{"compound": "MgZn2O3", "space_group": "Imm2", "method": "SevenNet-0 (machine-learned potential)", "cell volume per atom [Å³ per atom]": 12.4}
{"compound": "Cr3S4-type FeTi2S4", "method": "SevenNet-0 (machine-learned potential)", "cell volume per atom [Å³ per atom]": 15.7}
{"compound": "η-AuSn4", "space_group": "Ccce", "method": "MACE-MPA-0 (machine-learned potential)", "cell volume per atom [Å³ per atom]": 26.2, "observed": "AuSn4 (Aea2): volume 24.84 Å³/atom (diffraction)"}
{"compound": "C14 HfAl2", "method": "PBEsol", "cell volume per atom [Å³ per atom]": 16.9}
{"compound": "Cd2YBiO4Br2", "space_group": "Pm", "method": "MACE-MPA-0 (machine-learned potential)", "cell volume per atom [Å³ per atom]": 22.5}
{"compound": "NbWMo2S8", "space_group": "Pmm2", "method": "PBE+D3(BJ)", "cell volume per atom [Å³ per atom]": 17.5}
{"compound": "Cs12BiSb3", "space_group": "Pm-3m", "method": "LAK", "cell volume per atom [Å³ per atom]": 51.3}
{"compound": "PbZrS2F2", "space_group": "P4mm", "method": "LDA", "cell volume per atom [Å³ per atom]": 16.1}
{"compound": "SbAsTa2O8", "space_group": "Pnn2", "method": "PBE", "cell volume per atom [Å³ per atom]": 13.9}
{"compound": "Ta", "space_group": "Pm-3n", "method": "PBEsol", "cell volume per atom [Å³ per atom]": 18.1, "observed": "Ta (P-421m): volume 18.41 Å³/atom (diffraction)"}
{"compound": "LaPd2Ge2", "space_group": "I4/mmm", "method": "r2SCAN", "cell volume per atom [Å³ per atom]": 19.5}
{"compound": "Sc3C2F", "space_group": "P-3m1", "method": "PBEsol", "cell volume per atom [Å³ per atom]": 12.8}